Simulation summary

ordered Mg0.5Zn0.5O (space group R-3m) (biaxial ε∥ = -1%, (0001) plane) was studied in PET-OMat-S (machine-learned potential), where its strain energy Es equals 2.119 meV/atom and its mean in-plane stress (negative in compression) equals -3.467 GPa.

CNbSiTa (space group R3m) was studied in PET-OMat-S (machine-learned potential) (remark: without LO-TO splitting), where its highest phonon wavenumber at q = 0 (without LO–TO splitting) equals 648 cm⁻¹.

Within PBE+D4, cinnabar-type mercury selenide (space group P3_221) is found to have a cell volume per atom of 26 A^3/atom. In experiments on HgSe (F-43m), the volume is 28.07 Å³/atom (diffraction).

fcc gold was studied in PBE, where its elastic tensor component C44 equals 26.85 GPa. Experimentally, it has a C44 of 42 GPa (cubic, single crystal, 296.5 K).